Br2ICl in C2/m
functional: HSE06+D3
volume: 37.0 Å3/atom

NbMo₃V₈ in P4̄m2, No. 115
functional: r2SCAN
volume: 14.4 Å3/atom

wurtzite CdSe in P63mc, -2% biaxial strain in the (10-10) plane
functional: r2SCAN
volume: 28.4 Å3/atom
measured: unstrained CdSe (P63mc): volume 28.05 Å³/atom (diffraction)

IrSi₂ in Cmce, No. 64
functional: PBEsol
volume: 14.6 Å3/atom

RhPtZnCd in Pmmm, No. 47
functional: PBEsol
volume: 15.0 Å3/atom

tetragonal Pt₂Si, -1% uniaxial strain along [001]
functional: PBEsol
volume: 15.2 Å3/atom
measured: unstrained Pt2Si (I4/mmm): volume 15.49 Å³/atom (diffraction)

Na₂HgF₅ in P4/mmm, No. 123
functional: r²SCAN+SOC
volume: 17.7 Å3/atom

Sr₂CuAl in R3m, No. 160
functional: HISS
volume: 34.9 Å3/atom

Pd₃Hg in I4/mmm, No. 139
functional: r²SCAN+SOC
volume: 16.1 Å3/atom

TiRhAl₂ in P4/mmm, No. 123
functional: PBEsol
volume: 14.5 Å3/atom

L12 CrPd3 in Pm-3m
functional: PET-OMat-S (machine-learned potential)
volume: 14.8 Å3/atom

Ti2CuAg3 in P-6m2, -0.75% biaxial strain in the (11-20) plane
functional: TM
volume: 15.6 Å3/atom

As₄S₃O in P1, No. 1, +1.5% biaxial strain in the (001) plane
functional: HSE06+D3(BJ)
volume: 21.2 Å3/atom

HfCuNi in I4mm
functional: r2SCAN
volume: 14.4 Å3/atom

NbCuNi₆ in Cmmm, No. 65
functional: PET-OMat-S (machine-learned potential)
volume: 11.7 Å3/atom

Ba₂LuPdO₆ in Fm3̄m, No. 225
functional: MACE-MPA-0 (machine-learned potential)
volume: 14.7 Å3/atom

ScPt₈ in I4/mmm, No. 139
functional: r2SCAN
volume: 15.5 Å3/atom

Ti₂TaMo₃ in Cmm2, No. 35
functional: PBEsol
volume: 15.8 Å3/atom

RhCo₃Zn₄ in P4/mmm, No. 123
functional: HSE06
remark: doubtful: the cell isn't fully relaxed
volume: 13.5 Å3/atom

W₂Ti₂CuAl₃ in P4mm, No. 99
functional: PET-MAD-S 1.6 (machine-learned potential)
volume: 15.1 Å3/atom

NiWS₄ in P2/c, No. 13
functional: r2SCAN
volume: 16.6 Å3/atom

Co₅Ti in Amm2, No. 38
functional: PET-OMat-S (machine-learned potential)
volume: 11.4 Å3/atom

MgLaNi2Sb2 in P-3m1
functional: r2SCAN
volume: 20.2 Å3/atom

Hg3Zn2Te5 in Imm2
functional: PBEsol
volume: 31.7 Å3/atom